Calculations on SnSi3 [R3m] (+0.75% biaxial strain in the (0001) plane) with PBEsol yield an ε⊥ (normal to the (0001) plane) of -0.373 %.

With PBEsol, we obtain for Zn2SSe [P3m1] (-1.2% biaxial strain in the (0001) plane) an ε⊥ (normal to the (0001) plane) of 0.775 %.

With PBE, we obtain for cubic zirconia an electron band mass of 0.81 mₑ.

Calculations on tetragonal La₂MoSbS₂ [#115] with optB88-vdW (remark: doubtful: it includes the strain energy of another functional's geometry) yield an E_form of -1.22 eV per atom.

With PBE, we obtain for orthorhombic Ti₂PdAu [#25] (+0.75% uniaxial strain along [001]) a mean density of states in a window of roughly ±0.2 eV centred on EF of 1.122 states/eV per atom, a mean Fermi speed of 2.660 10⁵ m/s, an energy relative to the unstrained structure of 0.488 meV/atom and a σ_uniaxial (tensile > 0) of 1.224 GPa.

Calculations on kappa-Co₃AlC [#221] with PBE yield an aggregate compressional wave velocity VP of 7.463 km/s, a polycrystalline shear wave velocity of 4.073 km/s and a θD^el of 621.9 K.

Calculations on trigonal Sn₄GeS₅Se₅ [#156] (-3% uniaxial strain along [11-20], other dimensions held) with PBE+D3(BJ) yield an energy relative to the unstrained structure of 8.041 meV/atom and a σ_uniaxial (tensile > 0) of -3.723 GPa.

With r²SCAN, we obtain for trigonal ZrMoCN [#156] (-3% uniaxial strain along [0001]) a computed band-gap energy of 0.00 eV.

Calculations on rock-salt CaO [Fm-3m] with PBE yield a computed lowest direct bandgap of 4.038 eV. When CaO (Fm-3m) is measured, the smallest direct gap is 6.88 eV (NaCl type, single crystal, 2 K, direct gap at X point).

Calculations on cubic RuBiO₃ [#221] with PBE yield a cell volume per atom of 12.6 Å³ per atom.

With LDA+U, we obtain for trigonal TiO₂ (titanium dioxide) [#154] (on the lattice of GeO2) (remark: doubtful) a hole eff. mass (directional harmonic avg.) of 1.579 mₑ. Experimentally, unstrained TiO2 (anatase, I41/amd) has a hole mass of 0.8 m_e (298 K).

Calculations on NbMoN2 [P-3m1] (-3% uniaxial strain along [0001]) with PBEsol yield a mean density of states in a window of roughly ±0.2 eV centred on EF of 0.377 states/eV per atom, a mean Fermi speed of 6.191 10⁵ m/s, an energy relative to the unstrained structure of 21.86 meV/atom and a σ_uniaxial (tensile > 0) of -22.71 GPa.

Calculations on CaHfH6 [R-3m] (on the lattice of SrHfH6) with AM05 yield a mean density of states in a window of roughly ±0.2 eV centred on EF of 0.059 states/eV per atom.

With HSE06@PBE, we obtain for tetragonal LiBO₂ (lithium metaborate) [#122] (-1.5% uniaxial strain along [001]) a computed lowest direct bandgap of 9.311 eV. In the lab, unstrained LiBO2 (P21/c) shows an optical gap of 7.56 eV (vacuum-UV transmission cutoff).

Calculations on tetragonal ScAlN₂ [#123] (-0.8% biaxial strain in the (100) plane) with PBEsol yield a cell volume per atom of 9.8 Å³ per atom.

With PBE, we obtain for tetragonal Fe₃Co₃Ni₄ [#99] (+2% uniaxial strain along [001], other dimensions held) a mean density of states in a window of roughly ±0.2 eV centred on EF of 0.830 states/eV per atom, a spin polarisation near the Fermi level of -59.37 %, a maximum site-projected spin moment of 2.674 μ_B, an energy relative to the unstrained structure of 3.740 meV/atom and a σ_uniaxial (tensile > 0) of 5.518 GPa.

With MACE-MPA-0 (machine-learned potential), we obtain for trigonal VTaNbC₃ [#156] an E_form of -0.50 eV per atom.

With HSE06, we obtain for rhombohedral Cs₆OCl₄ [#167] (-1% biaxial strain in the (0001) plane) a computed lowest direct bandgap of 3.124 eV.

With rev-vdW-DF2, we obtain for tetragonal FeTe [P4/nmm] a mean density of states in a window of roughly ±0.2 eV centred on EF of 0.716 states/eV per atom, a mean Fermi speed of 2.910 10⁵ m/s, a spin polarisation near the Fermi level of 15.08 %, a maximum site-projected spin moment of 1.957 μ_B, an isotropically averaged Drude plasma energy of 3.043 eV and a Drude plasma frequency for light polarized in the basal plane of 2.844 eV. Measurements on it find an ordered moment of 2.3 μB (for Fe, approximate).

With r²SCAN, we obtain for monoclinic Al₂PAs [#6] (remark: doubtful: it includes the strain energy of another functional's geometry) an E_form of -0.68 eV per atom.

With MS2, we obtain for rhombohedral Hf₂Zr₂C₃N [#166] a mean density of states in a window of roughly ±0.2 eV centred on EF of 0.146 states/eV per atom.

Calculations on CaCO3 [Pnma] with r²SCAN yield a computed lowest direct bandgap of 5.449 eV.

With LDA, we obtain for YSc2GaN4 [I4/mmm] (-1% biaxial strain in the (100) plane) a computed lowest direct bandgap of 0.343 eV.

Calculations on HfNb2N3 [I4/mmm] (-2% uniaxial strain along [001]) with PET-MAD-S 1.6 (machine-learned potential) yield a cell volume per atom of 11.0 Å³ per atom.

Calculations on trigonal VMo₂N₃ [#164] with AM05+SOC (remark: doubtful: it includes the strain energy of another functional's geometry) yield an energy relative to the P6̄m2 ordering of -12.06 meV/atom.

With r²SCAN, we obtain for a two-dimensional structure of Sb₄Se₃Te₃ (+1.5% biaxial strain in its plane) an average nearest-neighbor distance of 2.864 Å, an out-of-plane distance between the outermost atoms of 7.191 Å, a shortest Te–X distance (X in the first shell) of 2.886 Å and a longest Te–neighbour distance in the first coordination sphere of 3.243 Å.

With PBEsol, we obtain for a two-dimensional structure of As₂Se₃ (arsenic triselenide) an ionization potential (IP) of 5.20 eV.

Calculations on zinc-blende cadmium sulfide [#216] with PW91 yield a Voigt–Reuss–Hill shear modulus of 17.30 GPa, a Hill Young's modulus EH of 46.93 GPa, an elastic stiffness c11 of 67.46 GPa, an elastic stiffness c12 of 48.07 GPa and an elastic stiffness c44 of 25.47 GPa. In the lab, CdS (P63mc) shows a shear modulus of 15 GPa. In the lab, CdS (hexagonal, P63mc) shows a Young's modulus of 42 GPa (polycrystal, 293 K).

With GW (G0W0 from LDA), we obtain for wurtzite aluminum nitride (-1% biaxial strain in the (0001) plane) a computed lowest direct bandgap of 5.886 eV. When unstrained AlN (P63mc) is measured, the band gap is 6.28 eV.

Calculations on a two-dimensional structure of O₃I with PBEsol yield an electron affinity (EA) of 6.22 eV.

Calculations on wurtzite lithium bromide [#186] with GW (G0W0 from PBEsol) yield a computed lowest direct bandgap of 7.479 eV. In the lab, LiBr (Fm-3m) shows an optical gap of 7.2 eV (lowest absorption peak).

Calculations on GaInAs2 [P-4m2] (on the lattice of GaInP2) with PBEsol yield an average nearest-neighbor distance of 2.416 Å and a mean bond length between the As site and its 4 nearest neighbours of 2.452 Å.